crystal; symmetry; case; method; remark; result; lab value
cubic CaSiF₆; Fm3̄m; -; LDA; -; compression modulus 80 GPa; -
Sn2PtS4Se2; C2/m; +0.5% biaxial strain in the (100) plane; rVV10; -; "E_strain 0.218 meV atom⁻¹; mean biaxial stress (tension positive) 0.296 GPa"; -
orthorhombic Ca₂MgO₃; Immm; at a pressure of 4.5 GPa; LDA; -; calculated Eg^dir 4.348 eV; -
orthorhombic RuCu; Amm2; -; PBEsol; -; formation energy from the elements 0.3 eV per atom; -
Ti2TaGe6; C222; -; r2SCAN; -; "length of lattice vector a 4.931 Å; lattice parameter b 8.525 Å; c-axis length 6.776 Å; theoretical density 8.307 g/cc; ⟨dNN⟩ 2.658 Å"; -
orthorhombic VClBr₃; Pmn2₁; -; HSE06+D3(BJ); -; magnetic moment 0.2 μB per atom; -
KSbO2; C2/c; -; HSE06; -; calculated Eg^dir 2.931 eV; -
tetragonal Ba₂CuO₂F₂; I4/mmm; strained +3.6% in shear between [110] and [001]; PBEsol+DMFT; -; calculated VBM–CBM gap 1.1 eV; -
rhombohedral SrCaTe₂; R3̄m; -; r2SCAN; -; formation energy from the elements -2.0 eV per atom; -
rhombohedral Sr₂Rh₃Al; R3̄m; constrained to the Ca₂Rh₃Al lattice; r2SCAN; -; "mean density of states in a window of roughly ±0.2 eV centred on EF 0.364 states/eV per atom; intraband plasma frequency ωp (isotropic average) 4.096 eV; ab-plane unscreened plasma frequency 4.003 eV; ħω_p,c 4.277 eV; direction-averaged ρλ 17.17 10⁻¹⁶ Ω m²; ρλ perpendicular to the c-axis 17.49 10⁻¹⁶ Ω m²"; -
cubic LiScNiSi; F4̄3m; -1.2% (001) biaxial strain; rev-vdW-DF2; without LO-TO splitting; ω_max(Γ) 458 cm-1; -
K2Ag2ZrS4; C222; -; PBEsol; -; "ε∞ (isotropic average) 4.936; long-wavelength index of refraction (isotropic average) 2.222"; -
hcp Ag; -; -; HSE12s; -; calculated VBM–CBM gap 0.0 eV; Ag (Fm-3m): band gap 0 eV (a metal, no gap)
tetragonal BaAl₂Zn₂; I4/mmm; -; r2SCAN; without LO-TO splitting; ω_max(Γ) 223 cm-1; -
rhombohedral TiAlO₃; R3̄; +1% biaxial strain parallel to (0001), zero out-of-plane strain; PBEsol; -; min. optical phonon freq. at Γ (imag. as negative) 28.71 cm-1; -
tetragonal MgZrRuAg; P4mm; -; PET-OMat-S (machine-learned potential); -; volume per atom 18 Å3/atom; -
L12 Pt₃In; Pm3̄m; -; r2SCAN+SOC; -; formation energy from the elements -0.4 eV per atom; -
TiPtS2Se2; P3m1; -; PBEsol+DMFT; -; "largest lasting magnetic moment of any d shell in the paramagnetic regime 0.055 μB; largest instantaneous d-electron local moment 1.452 μB"; -
orthorhombic TiRhSi; Pnma; -; mBEEF; -; calculated VBM–CBM gap 0.0 eV; -
trigonal InGa₅PSb₅; P3m1; -; mBEEF; -; calculated VBM–CBM gap 0.0 eV; -
Mg2NiCu; Fm-3m; -; HSE06; -; "mean density of states in a window of roughly ±0.2 eV centred on EF 0.329 states/eV per atom; mean carrier speed at the Fermi energy 10.46 10⁵ m/s; Hill-averaged shear modulus GH 36.05 GPa; Hill-averaged Young's modulus 93.97 GPa; C11 100.7 GPa; C12 69.04 GPa"; -
B3 BeTe; -; -; rMS-RPBEl; -; calculated VBM–CBM gap 2.3 eV; band gap 2.7 eV (zincblende)
rhombohedral CdCo₃O₄; R3̄m; -; WC; not the ground state; magnetic moment 1.1 μB per atom; -
monoclinic BaSrGeSe₄; Pm; -; PBEsol; -; volume per atom 29 Å3/atom; -
CaZrPt2Sn; I-4m2; -; PBEsol; -; compression modulus 117 GPa; -
monoclinic LuBrI₂; P2₁/m; +1.5% (010) biaxial strain; r2SCAN+D3(BJ); -; "length of lattice vector a 8.328 Å; lattice parameter b 3.905 Å; c-axis length 9.958 Å; theoretical density 5.580 g/cc; ⟨dNN⟩ 2.935 Å; minimum distance from I to its nearest neighbors 2.994 Å"; -
Nb3Ru4Cu; I4/mmm; -2.4% biaxial strain in the (001) plane; HSE06; -; volume per atom 14 Å3/atom; -
tetragonal HfZrMoRh; P4mm; at a pressure of 6 GPa; r2SCAN; -; "length of lattice vector a 3.255 Å; c-axis length 6.522 Å; theoretical density 11.26 g/cc; ⟨dNN⟩ 2.814 Å; minimum distance from Zr to its nearest neighbors 2.820 Å; longest Zr–neighbour distance in the first coordination sphere 2.836 Å"; -
Zr2As; I4/mmm; on the lattice of Ti2As; HSE06; -; calculated VBM–CBM gap 0.0 eV; -
tetragonal FeIr₂Al₃; P4/mmm; -; PBEsol; -; compression modulus 230 GPa; -
tetragonal Ag₂HgSnS₄; I4̄2m; +1% [001] uniaxial strain, lateral dimensions fixed; HISS; -; "calculated Eg^dir 1.548 eV; E_strain 0.558 meV atom⁻¹; stress along the uniaxial loading direction (positive for tension) 0.723 GPa"; unstrained Ag2HgSnS4 (wurtzite-stannite, Pmn21): band gap 1.32 eV
tetragonal Cu₂MnSiSe₄; I4̄2m; +1.6% (001) biaxial strain; HSE06; without LO-TO splitting; ω_max(Γ) 410 cm-1; -